3R-MoS2 (R3m, rhombohedral), +3.6% strain along [11-20], no Poisson relaxation by GFN1-xTB (tight binding) (remark: doubtful: it relaxed to a cell whose proportions differ from the given one's by over 8%) => strain energy per atom 9.998 meV atom⁻¹, uniaxial stress (tension positive) 4.797 GPa
rhombohedral Bi2I2MnP2 (R-3m, rhombohedral), (0001)-plane biaxial strain: -1% by rev-vdW-DF2 (remark: doubtful) => D(E) averaged from about 0.2 eV below to about 0.2 eV above E_F 0.172 states/eV per atom, spin polarization near the Fermi level -11.06 %
trigonal Ge3Si (P3m1, trigonal), (0001)-plane biaxial strain: -2.25% by B3PW91 => calculated band gap 1.06 eV
rhombohedral NiRu (R-3m, rhombohedral), (0001)-plane biaxial strain: +3.6% by DFT (PBE) => D(E) averaged from about 0.2 eV below to about 0.2 eV above E_F 1.600 states/eV per atom, mean Fermi velocity ⟨v_F⟩ 2.861 10⁵ m/s, strain energy per atom 50.35 meV atom⁻¹, mean in-plane stress (negative in compression) 16.12 GPa
AsGa by DFT (PBEsol) (remark: doubtful: the gap is so narrow that the bands may be crossed or inverted) => calculated band gap 0.07 eV; vs experiment: band gap = 1.43 eV (bulk)
orthorhombic GaSbTi (Fdd2, orthorhombic), [001], [010] shear strain component = +2.25% by DFT (PBEsol) => ⟨d_NN⟩ 2.726 Å, shortest center-to-vertex distance in the Ti coordination polyhedron 2.714 Å, longest center-to-vertex distance in the Ti coordination polyhedron 3.505 Å
rhombohedral Pb3PtS8 (R-3m, rhombohedral) by GLLB-SC => calculated band gap 0.75 eV
orthorhombic GaInN4Sc2 (Pmm2, orthorhombic), (001)-plane biaxial strain: +0.5% by DFT-LDA (remark: doubtful) => harmonic average of the effective mass of holes over crystal directions 0.603 m0
hexagonal C4Mo3W (P6_3/mmc, hexagonal), (0001)-plane biaxial strain: +2.4% by AM05 => D(E) averaged from about 0.4 eV below to about 0.4 eV above E_F 0.388 states/eV per atom
orthorhombic BiHf2KO6 (Pmm2, orthorhombic), +3% strain along [010], no Poisson relaxation by SCAN => strain energy per atom 9.398 meV atom⁻¹, uniaxial stress (tension positive) 7.164 GPa
HfZrN2 (P3m1), at 12 GPa by DFT (r2SCAN) => cell volume per atom 11.4 Å^3/atom
tetragonal HfO6Pb2Ti (P4/mmm, tetragonal) by mBJ => calculated band gap 2.29 eV
alpha-Ti (P6_3/mmc, hexagonal), +0.5% uniaxial deformation along [1-100] by DFT (PBE) (remark: doubtful) => mean Fermi velocity ⟨v_F⟩ 2.527 10⁵ m/s
orthorhombic Bi2Ni6Sb3Sc3 (Pmmn, orthorhombic) by DFT (PBE) => magnetic moment 0.00 Bohr magnetons per atom
defect chalcopyrite CdIn2Te4 by PBE0@PBE => calculated band gap 2.16 eV; vs experiment: band gap = 1.15 eV (indirect)
monoclinic CdGeH2O4 (Pm, monoclinic), under biaxial strain of -3% in the (001) plane, other dimensions fixed by DFT (PBEsol) => ⟨d_NN⟩ 1.397 Å, shortest center-to-vertex distance in the H coordination polyhedron 1.133 Å, longest center-to-vertex distance in the H coordination polyhedron 1.187 Å
cubic PtSn2 (Fm-3m, cubic), at the lattice parameters of PtAl2 by DFT (PBEsol) => D(E) averaged from about 0.2 eV below to about 0.2 eV above E_F 0.285 states/eV per atom, mean Fermi velocity ⟨v_F⟩ 7.818 10⁵ m/s
NiAs-type MoN (P63/mmc) by optB86b-vdW => cell volume per atom 10.1 Å^3/atom; vs experiment: MoN (P63mc): volume = 10.01 Å³/atom (diffraction)
orthorhombic GeO6Ti2 (C222, orthorhombic) by rigid-ion Morse (force field) => cell volume per atom 18.5 Å^3/atom
rhombohedral O3SbSc (R3m, rhombohedral) by DFT-LDA => harmonic average of the effective mass of holes over crystal directions 1.746 m0
tetragonal Cl4Cs2Fe (I4/mmm, tetragonal) by DFT-LDA => cell volume per atom 27.7 Å^3/atom
trigonal GeSi3 (P3m1, trigonal), under biaxial strain of +3% in the (0001) plane, other dimensions fixed by DFT-LDA (remark: doubtful: the gap is so narrow that the bands may be inverted) => electron band mass 0.11 m0
orthorhombic Ge2PbSn (Pmm2, orthorhombic), [010], [100] shear strain component = +3% by MACE-MPA-0 (machine-learned potential) => strain energy per atom 0.661 meV atom⁻¹, shearing stress (τ) 0.232 GPa
matlockite-type ClFSr by GLLB-SC (remark: doubtful) => harmonic average of the effective mass of holes over crystal directions 1.965 m0